DFT results

orthorhombic perovskite sodium trifluoromanganate
functional: HSEsol
isotropic shear modulus: 29.7 GPa
isotropic Young's modulus: 77.7 GPa
isotropic Poisson's ratio: 0.311
elastic constant C11: 127 GPa
elastic constant C12: 44.5 GPa
elastic constant C13: 56.1 GPa

wurtzite gallium mononitride [P63mc, hexagonal]
functional: optB88-vdW
isotropic shear modulus: 105 GPa
isotropic Young's modulus: 263 GPa
isotropic Poisson's ratio: 0.248
elastic constant C11: 327 GPa
elastic constant C12: 114 GPa
elastic constant C13: 79.6 GPa
experimental value: shear modulus 121 GPa (hexagonal, Voigt average of measured single-crystal stiffnesses), Young's modulus 287 GPa (wurtzite), Poisson's ratio 0.255 (isotropic average of measured elastic constants), C11 390 GPa (single crystal, 300 K), C12 145 GPa (single crystal, 300 K), C13 106 GPa (single crystal, 300 K)

hcp elemental ruthenium [P63/mmc, hexagonal]
functional: r²SCAN+rVV10
cohesive energy: 6.69 eV per atom
experimental value: cohesive energy 155.5 kcal/mol (enthalpy of sublimation)

AuBe5-type ZrNi5 [F-43m]
functional: vdW-DF-cx
net moment: 0.00 μB per atom

BaZnF4 [Cmc21]
functional: vdW-DF2, Reuss's bound, as under hydrostatic pressure
bulk modulus: 52 GPa

caustic potash [P21/c, monoclinic], on the r2SCAN structure
functional: AFQMC
cohesive energy: 3.45 eV per atom
experimental value: KOH (P21/m): cohesive energy 980.82 kJ/mol, or 3.3885 eV per atom (298 K)

α-NbO2 [I41/a]
functional: AM05
lattice constant a: 13.651 Å
lattice constant c: 5.987 Å
experimental value: a = 13.7, c = 5.987 Å (low-temperature tetragonal, 298 K)

rock salt lead monoselenide
functional: GGA-PBEsol
energy of formation: -0.53 eV per atom
experimental value: formation enthalpy -103 kJ/mol (cubic)